chalcostibite copper antimony disulfide (space group Pnma); PET-MAD-S 1.6 (machine-learned potential); heat of formation -0.3 eV per atom; vs expt.: formation enthalpy -126.9 kJ/mol (powder, 298 K, EMF with a Cu+ solid electrolyte)